DFT results

Crystal	Space group	experiment	Method	Bulk modulus (Reuss bound) at 300 K calculated with r²SCAN [GPa]
Ge8 S1 Te7	R3m	-	r²SCAN+rVV10, Reuss's bound at 300 K	32.4
B1 Hf2 Ni2 Rh4	I4/mmm	-	r²SCAN, Reuss's bound at 300 K	222.0
Sr4Os6O19	I23	-	r²SCAN, Reuss's bound at 300 K	130.9
Mg2Si	Fm-3m	bulk modulus 55 GPa (Voigt average from measured stiffnesses)	r²SCAN, Reuss's bound at 300 K	55.3
sulvanite-type Cu₃NbSe₄	-	-	r²SCAN, Reuss's bound at 300 K	36.4
Co7 Ni2	P-31m	-	r²SCAN, Reuss's bound at 300 K	204.9
Hf2 Si2 Zr1	P4/mbm	-	r²SCAN, Reuss's bound at 300 K	139.3
geikielite (MgTiO₃)	R-3	bulk modulus 161 GPa (single crystal, high-pressure single-crystal X-ray diffraction)	r²SCAN, Reuss's bound at 300 K	168.5
Al1 N1 Y3	Pm-3m	-	r²SCAN, Reuss's bound at 300 K	90.0
Li4 O4 Ti1	Cmcm	-	r²SCAN, Reuss's bound at 300 K	78.7
Co1 Cr1 Si1	Pnma	-	r²SCAN, Reuss's bound at 300 K	159.4
C4 Mo1 Ta4	I4/m	-	r²SCAN, Reuss's bound at 300 K	280.8
C2 Tl1 Zr4	Cmcm	-	r²SCAN, Reuss's bound at 300 K	148.2
Mn6Ga2C	Fm-3m	-	r²SCAN, Reuss's bound at 300 K	95.2
antiperovskite La3AlN	Pm-3m	-	r²SCAN, Reuss's bound at 300 K	67.2
B1 C1 Ni1 Sc1	P4/nmm	-	r²SCAN, Reuss's bound at 300 K	178.7
C1 N4 Ti5	R-3m	-	r²SCAN, Reuss's bound at 300 K	277.0
F6 In1 Sc1	R-3	-	r²SCAN, Reuss's bound at 300 K	8.6
Sc1 Se8 Ti4	C2	-	r²SCAN, Reuss's bound at 300 K	49.2
Al1 Cu2 In1 Te4	I-4	-	r²SCAN+rVV10, Reuss's bound at 300 K	53.3
orthorhombic CaHfO₃	-	-	r²SCAN, Reuss's bound at 300 K	163.6
Ge1 Mg4 Si1	R-3m	-	r²SCAN, Reuss's bound at 300 K	54.0
beta-K2SO4-type Ba₂SiO₄	-	-	r²SCAN, Reuss's bound at 300 K	73.3
chalcopyrite CuGaS2	I-42d	bulk modulus 96 GPa (gallite, isothermal, static compression)	r²SCAN+rVV10, Reuss's bound at 300 K	85.7